Computed values

## zinc-blende SiC, +1% uniaxial strain along [110]
PBE results
calculated min. direct gap: 4.466 eV
experiment: unstrained SiC (3C, F-43m): smallest direct gap 6.0 eV (298 K)

## L21 AlCu2Hf
PBEsol results
volumetric mass density: 9.572 g/cm^3
mean nearest-neighbor separation: 2.656 angstrom
length of lattice vector a: 6.134 angstrom
mean distance between the copper site and the 8 closest atoms: 2.656 angstrom
experiment: a = 6.172 Å

## Nb2Ta in I4/mmm, on the lattice of TaMo2
PBEsol results
ρ0λ averaged over transport directions: 4.029 10⁻¹⁶ Ω m²
bulk resistivity × MFP, basal plane: 3.798 10⁻¹⁶ Ω m²
ρ0 × λ (∥ c): 4.585 10⁻¹⁶ Ω m²
νH: 0.398
longitudinal wave speed cL in a polycrystal: 5.192 km/s
speed of sound (shear waves, polycrystal): 2.141 km/s

## MoTiN in P3m1
PBE results
heat of formation: -1.01 eV/atom